Crystal  Space group  Case  Theory  Average volume per atom [Å³/atom]  experiment
Zr$_5$GaBi$_2$  Cmcm  -  r²SCAN+rVV10  22  -
palmierite-type Ba3Nb2O8  R-3m  -  r2SCAN  17  volume = 17.29 Å³/atom (diffraction)
AlMoSiO$_5$  Pmc2$_1$  -  r2SCAN  12  -
Hf$_3$TaRh  I4mm  -  r2SCAN  19  -
Pd5As3  C2/c  -  r²SCAN+rVV10  16  -
Ni$_3$In$_2$  P6$_3$/mmc  spin polarization neglected  r²SCAN+rVV10  15  -
Fe$_8$Rh$_3$Pd  P4/mmm  -  r2SCAN  13  -
PbZrO3  Pbam  -  r²SCANh  14  volume = 14.27 Å³/atom (100 K, diffraction)